Formula	Symmetry	System	Method	Remark	Maximum zone-center phonon frequency (no LO-TO splitting) [1/cm]	measured
Au2MgSrSi2	P-3m1	on the lattice of SrMgCu2Si2	HSE06 hybrid DFT	without LO-TO splitting	342	-
Al2InP2Sb	Cm	-	r2SCAN meta-GGA	without LO-TO splitting	435	-
In2Ir2Sr	I4/mmm	-	DFT (PBEsol)	without LO-TO splitting	212	-
In4ZnN4S	R3m	+2% biaxial strain in the (0001) plane	r2SCAN meta-GGA	without LO-TO splitting	583	-
La2Sr3O5Te	P4/mmm	-	DFT (PBEsol)	without LO-TO splitting	550	-
Cd2Zn2SeTe3	P-4m2	-	HSE06 hybrid DFT	without LO-TO splitting	194	-
Pt2Ti2S3Se5	Pm	+0.75% uniaxial strain along [001]	r2SCAN+D3(BJ)	without LO-TO splitting	342	-
CuAgBa2As2	P-6m2	-	r2SCAN meta-GGA	without LO-TO splitting	184	-
Al4Co6NbTa	I4/mmm	-0.75% biaxial strain in the (001) plane	r2SCAN meta-GGA	without LO-TO splitting	420	-
TlAgGeCl6	P312	-	HSE06 hybrid DFT	without LO-TO splitting	307	-
CdZr2Mg2	I4/mmm	-	DFT (PBEsol)	without LO-TO splitting	257	-
Sn2Hg2Sr	I4/mmm	-	rev-vdW-DF2	without LO-TO splitting	133	-
AlPt6Zr	P4/mmm	-	DFT (PBEsol)	without LO-TO splitting	252	-
CuAlGe2O6	R3	at 8 GPa	PET-OMat-S (machine-learned potential)	without LO-TO splitting	713	-
HgBa2Ge	Fm-3m	-	DFT-LDA	without LO-TO splitting	105	-
Ti4As5	I4/m	-	r2SCAN meta-GGA	without LO-TO splitting	272	-
CdSrO2	Pnma	on the lattice of SrZnO2	r2SCAN+D3(BJ)-ATM	without LO-TO splitting	619	-
PtS	P4_2/mmc	-2.4% biaxial strain in the (110) plane, other dimensions held	r2SCAN meta-GGA	without LO-TO splitting	518	-
NaMoTl2F6	Fm-3m	+2% biaxial strain in the (111) plane, other dimensions held	DFT (PBEsol)	without LO-TO splitting	509	-
Nb3Ta4	I4/mmm	-	MACE-MPA-0 (machine-learned potential)	without LO-TO splitting	183	-
CsH2N	Cm	+1% biaxial strain in the (100) plane	HSE06 hybrid DFT	without LO-TO splitting	3476	-
Y4CSeS2	P2/m	-	DFT (PBEsol)	without LO-TO splitting	405	-
In3Ag4Sn	P-6m2	-	DFT (PBEsol)	without LO-TO splitting	158	-
AuLu3O6	P-1	-	r2SCAN meta-GGA	without LO-TO splitting	653	-
Al2Ga5SbAs6	R3m	+3% uniaxial strain along [11-20]	DFT (PBEsol)	without LO-TO splitting	365	-
ScAuOSe	Cmme	-	MACE-MPA-0 (machine-learned potential)	without LO-TO splitting	493	-
Sn3GeO4	Pm	-	rVV10	without LO-TO splitting	577	-
Ta2Pb	I4/mmm	-3.6% biaxial strain in the (110) plane	DFT (PBEsol)	without LO-TO splitting	187	-
Ga2SiS	I-42d	+2% uniaxial strain along [100]	DFT (PBEsol)	without LO-TO splitting	398	-
Cd3BeS2Se2	R3m	-	PET-OMAD-S (machine-learned potential)	without LO-TO splitting	583	-
Mg2C	Fm-3m	+3% biaxial strain in the (001) plane, other dimensions held	DFT (PBEsol)	without LO-TO splitting	378	-
2H-WSe2	P63/mmc	-	rev-vdW-DF2	without LO-TO splitting	300	highest zone-centre phonon = 310 cm⁻¹ (resonant Raman scattering)